Calculated properties

[PBE0] NbMn2 [P63/mmc]: formation energy = 0.13 eV per atom; vs expt.: formation enthalpy -0.156 eV per atom (at 298 K, by drop calorimetry)
[revPBE+D3] monoclinic K₃CdB₅O₁₀ [P2₁/c, no. 14]: volume = 14.1 Å³ per atom; vs expt.: volume 13.75 Å³/atom (296 K, diffraction)
[GGA-PBE] cubic dimagnesium plumbide (Mg₂Pb) [Fm-3m, no. 225]: lattice constant a = 6.922 Å; vs expt.: a = 6.836 Å (300 K)
[B3LYP] A15 Nb3Ge [Pm-3n]: volume = 17.4 Å³ per atom; vs expt.: volume 17.25 Å³/atom (diffraction)
[vdW-DF-cx] 2-MnP4 [P-1]: magnetic moment = 0.00 μB per atom
[B3LYP] Nb3Au [Pm-3n]: magnetic moment = 0.23 μB per atom
[GGA-PBE] mullite-type Bi₂Fe₄O₉: lattice constant a = 8.045 Å, lattice constant b = 8.593 Å, lattice constant c = 6.060 Å; vs expt.: a = 7.976, b = 8.444, c = 6.006 Å (orthorhombic Pbam, 300 K, neutron powder diffraction, on the paper's own axes)
[rev-vdW-DF2] orthorhombic Sr₂SnS₃F₂ [Pnma, no. 62]: formation energy = -2.31 eV per atom
[r2SCAN meta-GGA] 2H-zinc(II) sulfide: isotropic shear modulus = 35.3 GPa, isotropic Young's modulus = 92.0 GPa, isotropic Poisson's ratio = 0.304, elastic constant C11 = 128 GPa, elastic constant C12 = 58.8 GPa, elastic constant C13 = 44.8 GPa; vs expt.: shear modulus 33.3 GPa (single crystal), Young's modulus 87.3 GPa (single crystal), Poisson's ratio 0.31 (single crystal), C11 124 GPa (wurtzite (2H), single crystal, 298 K), C12 59 GPa (single crystal, ultrasonic), C13 46 GPa (single crystal, ultrasonic)
[vdW-DF2] hexagonal MnPtGa: volume = 16.7 Å³ per atom; vs expt.: volume 15.08 Å³/atom (diffraction)
[r2SCAN0] skutterudite iridium triantimonide: calculated band gap = 1.51 eV
[G₀W₀@PBE] Nb3Se5Cl7 [P21/m], on the r2SCAN+rVV10 structure: calculated band gap = 2.02 eV; vs expt.: band gap 1.49 eV (monoclinic, 300 K)